DFT results

According to PBEsol, iron germanide (Fe2Ge) in P-62m has an average volume per atom of 12.0 Å3/atom.

At the r2SCAN level, a germanium atom occupying a thallium lattice site (Ge_Tl) in thallium platinum oxide (Tl2Pt2O7) in Fd-3m (1-in-8 replacement) shows a lattice parameter a of 10.18 angstrom, a doped-site bond distance d_avg, averaged over the 8 nearest neighbours of 2.304 angstrom and a ΔV_atom/V_atom of -0.248 %.

At the HSE06 level, In3Ga3P4As2 in Pmm2 shows a computed width of the largest electronic gap close to EF of 1.281 eV and a computed energy of the lowest unoccupied state relative to the highest occupied state of 1.281 eV.

At the OFR2 level, SrMgPt2Si2 in P-3m1 shows a N(E) within ~0.4 eV of EF of 0.382 states/eV per atom.

At the PET-OMat-S (machine-learned potential) level, a chromium atom occupying a vanadium lattice site (Cr_V) (8-fold site) in V5BGe3 in P63/mcm (1-in-20 replacement) shows a substitution energy E_sub of 0.62 eV.

At the SOGGA level, a germanium atom occupying a phosphorus lattice site (Ge_P) (site 3 of 10) in BaSi7P10 in P1 (1-in-20 replacement) (remark: doubtful: it includes the strain energy of another functional's geometry) shows a substitution energy E_sub of 1.38 eV.

At the PBEsol+SOC level, an arsenic atom occupying a phosphorus lattice site (As_P) in cobalt(III) phosphate in Pnma (25% As substitution) (remark: not the ground state) shows a net spin magnetic moment per cell of 15.9 Bohr magnetons, a maximum atom-resolved spin moment of 2.920 Bohr magnetons and a largest magnitude of the atomic orbital moment μL of 0.160 Bohr magnetons.

At the AM05 level, a slab model of the (110) surface of calcium yttrium sulfide (CaYS2) (around 11 Å thick, {100} surface in the parent cubic setting, substitutional Sr on the outermost Ca sites) shows a N(E) within ~0.2 eV of EF of 0.279 states/eV per atom.

According to optPBE-vdW, a neutral ruthenium-on-tungsten antisite (Ru_W) (site 1 of 3) in ordered W0.75Mo0.25Ru3 in Pmm2 (32-site supercell) has a N(E) within ~0.4 eV of EF of 0.935 states/eV per atom.

At the r²SCAN+SOC level, the (10-10) surface plane of intermetallic ThPtAl in P-62m (6.2 Å thin film) shows a work function Φ of 2.87 eV.

According to optPBE-vdW, the (001) surface plane of intermetallic Mg5Pt6In in Immm (12.5 Å thin film) has a N(E) within ~0.2 eV of EF of 0.397 states/eV per atom.

According to MACE-MPA-0 (machine-learned potential), CsNa2TaSe4 in I-42m has a bulk elastic modulus of 19 GPa.

At the RS-DDH level, Cd substituting for Nb in ferroelectric LiNbO3 in R3c (1 in 8) shows a computed width of the largest electronic gap close to EF of 2.537 eV, a computed energy of the lowest unoccupied state relative to the highest occupied state of 2.537 eV, a net spin magnetic moment per cell of 3 Bohr magnetons and a maximum atom-resolved spin moment of 0.802 Bohr magnetons. Measurements on undoped LiNbO3 (R3c) find a band gap of 3.88 eV (UV absorption edge).

At the r2SCAN level, As substituting for Ge (site 1 of 2) in SrMgRh2Ge2 in P4mm (1 in 8) shows a lattice parameter a of 4.090 angstrom, a unit-cell parameter c of 7.363 angstrom, a doped-site bond distance d_avg, averaged over the 4 nearest neighbours of 2.504 angstrom and a ΔV_atom/V_atom of -0.251 %.

According to PET-OMat-S (machine-learned potential), intermetallic Fe5Sn in C2/m has a Hill-averaged shear modulus GH of 67.18 GPa, a Hill Young's modulus EH of 172.2 GPa, an isotropic Poisson ratio (VRH) of 0.282, a polycrystalline longitudinal sound velocity of 5.122 km s⁻¹, a transverse sound velocity vt of the polycrystalline aggregate of 2.824 km s⁻¹ and a θD from elastic constants of 397.7 K.

At the DD-PBE0 level, the neutral sodium self-interstitial (Na_i) in ordered Cs0.5Na0.5PbBr3 in R3 (30-site supercell) shows a computed energy of the lowest unoccupied state relative to the highest occupied state of 0.000 eV.

At the PBEsol level, the (110) surface plane of intermetallic CaZrIr2 in P4/mmm (9.1 Å thin film) shows a work function Φ of 3.83 eV.

According to r2SCAN, a neutral gold-site vacancy (V_Au) in barium gold antimonide (Ba2AuSb) in P4/mmm (32-site supercell) has a N(E) within ~0.4 eV of EF of 0.334 states/eV per atom.

At the HSE06 level, neutral sulfur at an interstitial site (S_i) in barium disilicide in P6/mmm (36-site supercell) shows a N(E) within ~0.4 eV of EF of 0.447 states/eV per atom.

At the r2SCAN level, iron cobalt silicide (Fe2Co5Si) in Pbam shows a lattice parameter a of 4.818 angstrom, a unit-cell parameter b of 9.434 angstrom, a unit-cell parameter c of 3.867 angstrom, a crystallographic density Dx of 8.208 g cm⁻³, an average nearest-neighbor distance of 2.387 angstrom and a smallest interatomic separation of 2.365 angstrom.

At the AM05 level, a neutral Zn-on-In antisite in ZrRhZnIn in F-43m (32-atom cell) shows a N(E) within ~0.4 eV of EF of 0.473 states/eV per atom.

At the HSE06 level, the (10-11) surface plane of intermetallic IrCo in P-3m1 (8.8 Å thin film) (remark: doubtful: it includes the strain energy of another functional's geometry) shows a surface energy of 2.65 J/m².

At the r2SCAN level, the neutral scandium self-interstitial (Sc_i) in magnesium yttrium scandium oxide (MgYSc2O) in P4/mmm (30-site supercell) shows a N(E) within ~0.4 eV of EF of 0.757 states/eV per atom.

At the HISS level, the (100) surface plane of intermetallic La3Cu in Imm2 (7.2 Å thin film) shows a computed bandgap of 0.00 eV.

At the PBEsol level, the (010) surface of FrSeO2F in P21/m (9.9 Å film) shows a surface energy of 0.18 J/m².

At the rVV10 level, a tin atom occupying an arsenic lattice site (Sn_As) in Sb2AsS2 in C2/m (1-in-6 replacement) shows a substitution energy E_sub of 0.65 eV.

At the HSE06 level, the (010) surface plane of intermetallic SrZn2Al5 in Immm (7.3 Å thin film) (remark: doubtful) shows a N(E) within ~0.2 eV of EF of 0.421 states/eV per atom.

According to r2SCAN, a sodium atom occupying a bismuth lattice site (Na_Bi) in anti-ThCr2Si2-type La2BiO2 (1-in-5 replacement) has a N(E) within ~0.4 eV of EF of 0.185 states/eV per atom.

At the MS-PBEl level, the (10-11) surface of 4H-Ag in P63/mmc (4.2 Å film) shows a N(E) within ~0.2 eV of EF of 0.298 states/eV per atom.

According to PET-MAD-S 1.6 (machine-learned potential), a neutral silicon-site vacancy (V_Si) (site 4 of 5) in hafnium cobalt nickel silicide (HfCo2NiSi5) in P3m1 (36-atom cell, chemical potentials of the pure elements) has a formation energy E_f of 2.86 eV.

According to LDA, Au substituting for Pt (next to 3 Pt and 9 Rh) in Rh7Pt5 in C2/m (10% Au) has a N(E) within ~0.4 eV of EF of 1.588 states/eV per atom.

At the GAM level, Ni5AsTe2 in Fmmm shows a N(E) within ~0.4 eV of EF of 0.728 states/eV per atom.